Calculated properties

FePtPdCu intermetallic [I-4m2, no. 119] was studied in MACE-MPA-0 (machine-learned potential), where its bulk modulus B equals 192 GPa. Within vdW-DF-cx, CsK2I3 (cesium potassium iodide) [P-3m1, no. 164] is found to have a bulk modulus B of 12 GPa. ZnSc2O [R-3m] (on the lattice of MgSc2O) was studied in SevenNet-l3i5 (machine-learned potential), where its bulk modulus B equals 119 GPa. RbLiZnS2 (rubidium lithium zinc sulfide) [I-4m2, no. 119] was studied in PET-MAD-S 1.6 (machine-learned potential), where its bulk modulus B equals 32 GPa. Within HSE06, LaTaO4 (lanthanum tantalum oxide) [I41/amd, no. 141] is found to have a bulk modulus B of 118 GPa. Ti4MoCo [Cmmm] was studied in EAM (force field), where its bulk modulus B equals 130 GPa. Within PET-OMAD-S (machine-learned potential), CoPSe [P213, no. 198] is found to have a bulk modulus B of 146 GPa. Within PBEsol, Fe4InGaN2 [P-6m2] is found to have a bulk modulus B of 190 GPa. Within PET-OMat-S (machine-learned potential), CeRu2As2 [I4/mmm] is found to have a bulk modulus B of 105 GPa. Within PBEsol, Ta6W5Co [Immm] is found to have a bulk modulus B of 258 GPa. Sn2PtS6 (tin platinum sulfide) [P-3m1, no. 164] was studied in r2SCAN+D3(BJ), where its bulk modulus B equals 41 GPa. LaAlO3 (lanthanum aluminum oxide) [Imma, no. 74] (at the lattice parameters of LaVO3) was studied in PBEsol, where its bulk modulus B equals 148 GPa. In the lab, unstrained LaAlO3 (rhombohedral perovskite, R-3c) shows a bulk modulus of 177 GPa (XRD). Ca4Ag3Ge (calcium silver germanide) [R-3m, no. 166] was studied in SevenNet-l3i5 (machine-learned potential), where its bulk modulus B equals 39 GPa. Within HSE06, BiGaCl6 (bismuth gallium chloride) [R-3, no. 148] is found to have a bulk modulus B of 24 GPa. Within PET-OMat-S+D3(BJ) (machine-learned potential), MgVI4 [P2/m] is found to have a bulk modulus B of 22 GPa. Within PBEsol, Ta5Os intermetallic [P4/mmm, no. 123] is found to have a bulk modulus B of 243 GPa. Within PET-OMat-S (machine-learned potential), TiPtSi [Pnma] is found to have a bulk modulus B of 184 GPa. Mg3Ga2O6 (magnesium gallium oxide) [R3m, no. 160] was studied in MACE-MPA-0 (machine-learned potential), where its bulk modulus B equals 143 GPa. Within LDA, Mg2ScN [R-3m] (on the lattice of Mg2InN) is found to have a bulk modulus B of 76 GPa. Within PBEsol, PdP2 (palladium phosphide) [Pa-3, no. 205] is found to have a bulk modulus B of 161 GPa. O2P [P21/c, no. 14] was studied in r2SCAN+D3(BJ), where its bulk modulus B equals 39 GPa. Within SevenNet-0 (machine-learned potential), AgAuCdO2 (silver gold cadmium oxide) [C2/c, no. 15] is found to have a bulk modulus B of 33 GPa. Cd2HgO3 (cadmium mercury oxide) [Imm2, no. 44] was studied in PBEsol, where its bulk modulus B equals 102 GPa. AgGe2P3 [Imm2, no. 44] was studied in PET-OMAD-S (machine-learned potential), where its bulk modulus B equals 79 GPa. Au4Ga3Pb3 intermetallic [P3m1, no. 156] was studied in r2SCAN, where its bulk modulus B equals 67 GPa. Within PET-OMat-S (machine-learned potential), V5NiSi2 (vanadium nickel silicide) [P-4m2, no. 115] is found to have a bulk modulus B of 180 GPa. NaTiS2 (sodium titanium sulfide) [P-3m1, no. 164] was studied in PET-OMat-S (machine-learned potential), where its bulk modulus B equals 54 GPa. Within PET-OMat-S (machine-learned potential), Ti3NbCoAl5 intermetallic [P4mm, no. 99] is found to have a bulk modulus B of 123 GPa. Within PBEsol, ScGa2AlN4 (scandium gallium aluminum nitride) [I-4, no. 82] is found to have a bulk modulus B of 177 GPa. BeHgCuSe3 (beryllium mercury copper selenide) [Imm2, no. 44] was studied in PET-OMat-S (machine-learned potential), where its bulk modulus B equals 59 GPa. Ti3MoN4 [R-3m] was studied in MACE-MPA-0 (machine-learned potential), where its bulk modulus B equals 256 GPa. Within PBEsol, Nb2CoSb [P21/m] is found to have a bulk modulus B of 170 GPa.